Computed values

1. monoclinic Cd2HgZnTe4 [#6]: DSH computed largest spacing between adjacent energy levels near the Fermi level 1.432 eV, computed highest occupied to lowest unoccupied eigenvalue gap 1.432 eV
2. rhombohedral La2TeH4 [#166], point defect V_Te^0, 49-atom host supercell: HSE06 computed largest spacing between adjacent energy levels near the Fermi level 1.749 eV, computed highest occupied to lowest unoccupied eigenvalue gap 0.756 eV
3. geikielite (MgTiO3) [R-3], Y substituting for Mg, 1 in 8: SCAN+rVV10 computed largest spacing between adjacent energy levels near the Fermi level 3.748 eV, computed highest occupied to lowest unoccupied eigenvalue gap 0.254 eV [observed: undoped MgTiO3 (R-3): band gap = 3.7 eV (298 K)]
4. MgZn7O8 [R3m], neutral O vacancy (site 2 of 8), 48-atom cell: PBEsol computed largest spacing between adjacent energy levels near the Fermi level 0.983 eV, computed highest occupied to lowest unoccupied eigenvalue gap 0.983 eV
5. orthorhombic ordered Sc0.625Al0.375N [#47]: HSE06 computed largest spacing between adjacent energy levels near the Fermi level 1.347 eV, computed highest occupied to lowest unoccupied eigenvalue gap 1.347 eV
6. orthorhombic magnesium orthosilicate [#36], point defect Pd_Mg (4-fold site), site fraction 1/12: TASK (remark: doubtful) computed largest spacing between adjacent energy levels near the Fermi level 3.161 eV [observed: undoped Mg2SiO4 (forsterite, Pnma): band gap = 8.4 eV (single crystal)]
7. orthorhombic ScAuO3 [#65]: LC-ωPBE computed largest spacing between adjacent energy levels near the Fermi level 8.032 eV, computed highest occupied to lowest unoccupied eigenvalue gap 8.032 eV
8. rhombohedral ordered ZnS0.75Te0.25 [#160], point defect Zn_i^0, 48-atom host supercell: PBE0 computed largest spacing between adjacent energy levels near the Fermi level 1.688 eV, computed highest occupied to lowest unoccupied eigenvalue gap 1.688 eV
9. Pb2MoO5 [C2/m], F substituting for O (site 3 of 4), 1 in 20: PBEsol (remark: doubtful) computed largest spacing between adjacent energy levels near the Fermi level 1.950 eV [observed: undoped Pb2MoO5 (C2/m): band gap = 4.25 eV (single crystal, optical absorption edge)]
10. orthorhombic Ga7P3As3Sb [#44]: PBEsol+D3(BJ) computed largest spacing between adjacent energy levels near the Fermi level 0.529 eV, computed highest occupied to lowest unoccupied eigenvalue gap 0.529 eV
11. Cd3HgSe4 [Pm]: DD-RSH-CAM computed largest spacing between adjacent energy levels near the Fermi level 1.420 eV, computed highest occupied to lowest unoccupied eigenvalue gap 1.420 eV
12. orthorhombic Rb2RhCo2S4 [#69], point defect Pd_Co, site fraction 1/8: r2SCAN computed largest spacing between adjacent energy levels near the Fermi level 0.418 eV, computed highest occupied to lowest unoccupied eigenvalue gap 0.418 eV
13. Cd3S2Se [Fdd2], Sb substituting for Se, 1 in 4: r2SCAN+D4 (remark: doubtful: the moment doesn't fit the electron count, so bands are partly filled on this k-mesh) computed largest spacing between adjacent energy levels near the Fermi level 0.546 eV, computed highest occupied to lowest unoccupied eigenvalue gap 0.000 eV
14. triclinic InAlPAs [#1]: HSE06 computed largest spacing between adjacent energy levels near the Fermi level 1.865 eV, computed highest occupied to lowest unoccupied eigenvalue gap 1.865 eV
15. tetragonal silver gallium sulfide: DD-PBE0 computed largest spacing between adjacent energy levels near the Fermi level 2.235 eV, computed highest occupied to lowest unoccupied eigenvalue gap 2.235 eV [observed: band gap = 2.73 eV]
16. triclinic HgZnC4N4S4 [#1], point defect V_N^0, 28-atom host supercell: LDA computed largest spacing between adjacent energy levels near the Fermi level 1.327 eV, computed highest occupied to lowest unoccupied eigenvalue gap 0.275 eV
17. monoclinic Ti2PtPdGe2 [#6], point defect Pd_Pt^0 (site 3 of 4), 48-atom host supercell: HSE06 computed largest spacing between adjacent energy levels near the Fermi level 1.151 eV, computed highest occupied to lowest unoccupied eigenvalue gap 1.151 eV
18. tetragonal NbVO5 [#129]: mBJ computed largest spacing between adjacent energy levels near the Fermi level 2.536 eV, computed highest occupied to lowest unoccupied eigenvalue gap 2.536 eV
19. NdB3O6 [C2/c], La substituting for Nd, 1 in 4: HSE06 computed largest spacing between adjacent energy levels near the Fermi level 5.586 eV, computed highest occupied to lowest unoccupied eigenvalue gap 5.586 eV, net spin magnetisation per cell 9 μ_B, largest local magnetic moment (spin contribution) 2.822 μ_B
20. orthorhombic ordered GaSe0.75S0.25 [#31], point defect V_Ga^0 (site 4 of 4), 32-atom host supercell: TASK (remark: doubtful: the moment doesn't fit the electron count, so bands are partly filled on this k-mesh) computed largest spacing between adjacent energy levels near the Fermi level 1.206 eV, computed highest occupied to lowest unoccupied eigenvalue gap 0.000 eV
21. monoclinic Cu2CoSiO5 [#12]: HSE06 computed largest spacing between adjacent energy levels near the Fermi level 3.021 eV, computed highest occupied to lowest unoccupied eigenvalue gap 3.021 eV, largest local magnetic moment (spin contribution) 2.693 μ_B
22. orthorhombic cadmium stannate, point defect Ge_Cd, site fraction 1/8: DD-RSH-CAM computed largest spacing between adjacent energy levels near the Fermi level 2.059 eV, computed highest occupied to lowest unoccupied eigenvalue gap 2.059 eV
23. cubic strontium titanate [#221]: evGW0@r2SCAN computed largest spacing between adjacent energy levels near the Fermi level 3.141 eV, computed highest occupied to lowest unoccupied eigenvalue gap 3.141 eV [observed: band gap = 3.24 eV (powder, diffuse reflectance)]
24. MnBiVO5 [P-1], W substituting for V, 1 in 4: DSH computed largest spacing between adjacent energy levels near the Fermi level 3.998 eV, computed highest occupied to lowest unoccupied eigenvalue gap 3.998 eV, net spin magnetisation per cell 1 μ_B, largest local magnetic moment (spin contribution) 4.668 μ_B [observed: undoped MnBiVO5 (P-1): band gap = 1.8 eV (powder, diffuse reflectance)]
25. cubic cesium hexafluorosilicate [#225], point defect Ga_Si, site fraction 1/4: r2SCAN computed largest spacing between adjacent energy levels near the Fermi level 7.929 eV, computed highest occupied to lowest unoccupied eigenvalue gap 0.000 eV
26. 3R-silver indium oxide: SCAN+rVV10 computed largest spacing between adjacent energy levels near the Fermi level 0.634 eV, computed highest occupied to lowest unoccupied eigenvalue gap 0.634 eV [observed: band gap = 1.92 eV (α, delafossite)]
27. trigonal NbVI6 [#162]: HISS (remark: doubtful) computed largest spacing between adjacent energy levels near the Fermi level 1.578 eV, computed highest occupied to lowest unoccupied eigenvalue gap 1.578 eV
28. monoclinic AlNbO4 [C2/m], Mn substituting for Nb, 1 in 6: TM (remark: doubtful) computed largest spacing between adjacent energy levels near the Fermi level 1.156 eV
29. rhombohedral K5F4Cl [#166], point defect V_F^0 (site 1 of 2), 40-atom host supercell: HSE06 computed largest spacing between adjacent energy levels near the Fermi level 4.161 eV, computed highest occupied to lowest unoccupied eigenvalue gap 0.951 eV, net spin magnetisation per cell 1 μ_B, largest local magnetic moment (spin contribution) 0.021 μ_B
30. olivine-type cobalt(III) phosphate, point defect Mg_Co, site fraction 1/8: r2SCANh (remark: not the ground state; doubtful: the moment doesn't fit the electron count, so bands are partly filled on this k-mesh) computed largest spacing between adjacent energy levels near the Fermi level 0.622 eV, computed highest occupied to lowest unoccupied eigenvalue gap 0.000 eV, net spin magnetisation per cell 25.5 μ_B, largest local magnetic moment (spin contribution) 3.180 μ_B
31. Mg3Cd3Hg9PTe14 [Cm]: HSE06 computed largest spacing between adjacent energy levels near the Fermi level 0.564 eV, computed highest occupied to lowest unoccupied eigenvalue gap 0.000 eV
32. Sr2SnO4 [P42/ncm], Bi substituting for Sn, 1 in 4: HSE06 computed largest spacing between adjacent energy levels near the Fermi level 1.742 eV, computed highest occupied to lowest unoccupied eigenvalue gap 0.000 eV [observed: undoped Sr2SnO4 (Cmce): optical gap = 4.6 eV (roughly, at an unstated temperature, by optical absorption)]